With DFT-r2SCAN, we obtain for Zr2RuPt3Si4 [P-4m2] (at 15 GPa) a mean density of states in a window of roughly ±0.2 eV centred on EF of 0.319 states/eV per atom. Calculations on PoCl2 [Fm-3m] with DFT-PBEsol yield a mean density of states in a window of roughly ±0.2 eV centred on EF of 1.013 states/eV per atom, a mean Fermi speed of 4.728 10⁵ m/s and a relative energy vs. the P4/mmm polymorph of 196.6 meV/atom. Calculations on BaRh3Cu2 [P6/mmm] with TM yield a mean density of states in a window of roughly ±0.2 eV centred on EF of 1.152 states/eV per atom. With GAM, we obtain for MnFe4Co4Ni [P4mm] (+1.5% uniaxial strain along [110]) a mean density of states in a window of roughly ±0.2 eV centred on EF of 1.007 states/eV per atom, an electron spin polarization in an energy window around EF of -64.31 % and a largest atomic spin magnetic moment of 3.083 μ_B. Calculations on VHfCN [R3m] with DFT (LDA) yield a mean density of states in a window of roughly ±0.2 eV centred on EF of 0.443 states/eV per atom and a mean Fermi speed of 4.049 10⁵ m/s. With DFT-HSE06, we obtain for CuCrTe2 [R-3m] (at 8 GPa) (remark: doubtful: it relaxed to a cell whose proportions differ from the given one's by over 8%) a mean density of states in a window of roughly ±0.2 eV centred on EF of 0.079 states/eV per atom, an electron spin polarization in an energy window around EF of 93.50 % and a largest atomic spin magnetic moment of 3.183 μ_B. Calculations on Ni5PbAs [P4/mmm] (on the lattice of Ni5GeAs) with optB88-vdW yield a mean density of states in a window of roughly ±0.2 eV centred on EF of 0.572 states/eV per atom. Calculations on NbAg2 [P6/mmm] with DFT (LDA) yield a mean density of states in a window of roughly ±0.2 eV centred on EF of 0.307 states/eV per atom and a mean Fermi speed of 5.162 10⁵ m/s. Calculations on Nb6FeBi2 [P-62m] with HSEsol+SOC yield a mean density of states in a window of roughly ±0.2 eV centred on EF of 0.584 states/eV per atom. With DFT-r2SCAN, we obtain for La2PdCuSb2O2 [P-4m2] a mean density of states in a window of roughly ±0.2 eV centred on EF of 0.428 states/eV per atom. Calculations on NiGe [P63/mmc] with AM05 yield a mean density of states in a window of roughly ±0.2 eV centred on EF of 0.473 states/eV per atom and a mean Fermi speed of 6.805 10⁵ m/s. Calculations on MnSiN2 [P6_3/mmc] (on the lattice of MnCN2) with rMS-RPBEl yield a mean density of states in a window of roughly ±0.2 eV centred on EF of 0.319 states/eV per atom and a largest atomic spin magnetic moment of 3.459 μ_B. With r²SCAN+SOC, we obtain for ordered Sn0.6Si0.1Ge0.3 [Imm2] a mean density of states in a window of roughly ±0.2 eV centred on EF of 0.068 states/eV per atom. Calculations on AgCu2GaTe4 [I-42m] with rMS-RPBEl yield a mean density of states in a window of roughly ±0.2 eV centred on EF of 0.600 states/eV per atom. With r²SCAN+rVV10, we obtain for Au4InSn2Sb [Pmm2] a mean density of states in a window of roughly ±0.2 eV centred on EF of 0.388 states/eV per atom. Calculations on FeMn2Si2 [Immm] (on the lattice of FeTi2Si2) with DFT-PBEsol yield a mean density of states in a window of roughly ±0.2 eV centred on EF of 0.606 states/eV per atom, an electron spin polarization in an energy window around EF of -32.86 %, a Hill-averaged shear modulus GH of 49.51 GPa, a polycrystalline Young's modulus (Hill) of 123.7 GPa, a largest atomic spin magnetic moment of 2.921 μ_B and a Poisson's ratio (Voigt–Reuss–Hill average) of 0.249. Calculations on LiCu4In [F-43m] with vdW-DF-cx yield a mean density of states in a window of roughly ±0.2 eV centred on EF of 0.434 states/eV per atom. Calculations on Ca2Pt2Pd2P3 [I-4m2] with optB88-vdW yield a mean density of states in a window of roughly ±0.2 eV centred on EF of 0.427 states/eV per atom. Calculations on Pd2CdIn5 [Amm2] (at 3 GPa) with DFT-r2SCAN yield a mean density of states in a window of roughly ±0.2 eV centred on EF of 0.291 states/eV per atom. With DFT-HSE06, we obtain for FeIr2Ga3 [P4/mmm] a mean density of states in a window of roughly ±0.2 eV centred on EF of 0.166 states/eV per atom, a Hill-averaged shear modulus GH of 109.8 GPa, a polycrystalline Young's modulus (Hill) of 285.3 GPa, a second-order elastic constant C11 of 394.5 GPa, a second-order elastic constant C12 of 152.2 GPa and a second-order elastic constant C13 of 160.2 GPa. Calculations on Fe6Co2MnNi [P4mm] with rVV10 yield a mean density of states in a window of roughly ±0.2 eV centred on EF of 1.067 states/eV per atom, an electron spin polarization in an energy window around EF of -23.37 % and a largest atomic spin magnetic moment of 2.677 μ_B. With DFT-r2SCAN, we obtain for ordered AlAs0.8Sb0.2 [R-3m] (remark: doubtful) a mean density of states in a window of roughly ±0.2 eV centred on EF of 0.257 states/eV per atom. Calculations on Fe2AlB2 [Cmmm] (+2.4% biaxial strain in the (001) plane, other dimensions held) with DFT-PBEsol yield a mean density of states in a window of roughly ±0.2 eV centred on EF of 0.524 states/eV per atom, an electron spin polarization in an energy window around EF of -18.06 %, a largest atomic spin magnetic moment of 1.239 μ_B and an average in-plane normal stress (+ tensile, − compressive) of 12.21 GPa. Measurements on unstrained Fe2AlB2 (orthorhombic Fe2AlB2 type, Cmmm) find an ordered moment of 1.4 μB (for Fe, neutron powder diffraction). With DFT-r2SCAN, we obtain for ordered Sn0.5Ge0.25Si0.25 [R3m] a mean density of states in a window of roughly ±0.2 eV centred on EF of 0.081 states/eV per atom.